{"formula": "CdNiVO4", "sg": "Cmcm", "xc": "PBE+U", "largest on-site spin moment [μ_B]": 1.750}
{"formula": "Li-Cu compound LiCu2", "sg": "#139", "xc": "PBEsol", "remark": "doubtful: it includes the strain energy of another functional's geometry", "heat of formation [eV per atom]": 0.1}
{"formula": "Li-Rh-Pt-Ga compound Li2RhPtGa4", "sg": "#166", "case": "-1% (0001) biaxial strain", "xc": "r2SCAN", "mean atomic volume [A^3/atom]": 14}
{"formula": "ordered In0.5Al0.5P0.5Sb0.5", "sg": "#160", "case": "-2% (0001) biaxial strain", "xc": "LDA", "mean atomic volume [A^3/atom]": 26}
{"formula": "calcium cerium ruthenium oxide CaCeRu2O6", "sg": "#155", "case": "under 2 GPa pressure", "xc": "MACE-MPA-0 (machine-learned potential)", "mean atomic volume [A^3/atom]": 12}
{"formula": "tetragonal LaOCl", "sg": "#129", "xc": "PBE", "static dielectric constant ε_0": 18, "observed": "LaOCl (P4/nmm): static permittivity = 10.8 (nanostructure, along c)"}
{"formula": "W2SSe3", "sg": "P3m1", "case": "+1% uniaxial strain along [1-100], other dimensions held", "xc": "GFN1-xTB (tight binding)", "strain energy per atom [meV/atom]": 1.107, "σ_uniaxial (tensile > 0) [GPa]": 1.850}
{"formula": "lanthanum tungsten telluride La2WTe6", "sg": "#148", "case": "under 1.5 GPa pressure", "xc": "PBEsol", "electronic density of states near the Fermi level (within about 0.2 eV) [states/eV per atom]": 0.700}
{"formula": "Al2NP", "sg": "#115", "case": "+2.4% biaxial strain parallel to (110), zero out-of-plane strain", "xc": "PBEsol", "remark": "doubtful", "electronic density of states near the Fermi level (within about 0.2 eV) [states/eV per atom]": 0.097}
{"formula": "barium titanium oxide BaTiO3", "sg": "#38", "xc": "HSEsol", "computed lowest direct band-gap energy E_dir [eV]": 4.354, "observed": "BaTiO3 (tetragonal, P4mm): smallest direct gap = 3.05 eV (single crystal, 298 K, from k^2 extrapolation, optical absorption edge)"}
{"formula": "CsPbI2Br perovskite", "sg": "#123", "xc": "PBE", "remark": "doubtful: it includes the strain energy of another functional's geometry", "relative energy E_rel (reference: Pmmm structure) [meV/atom]": -19.46}
{"formula": "Cu", "sg": "Fm-3m", "xc": "r2SCAN", "a [Å]": 3.581, "ρ_calc [g/cc]": 9.193, "average nearest-neighbor distance ⟨d_NN⟩ [Å]": 2.532, "observed": "a = 3.615 Å (fcc), density = 8.93 g/cm³ (wire)"}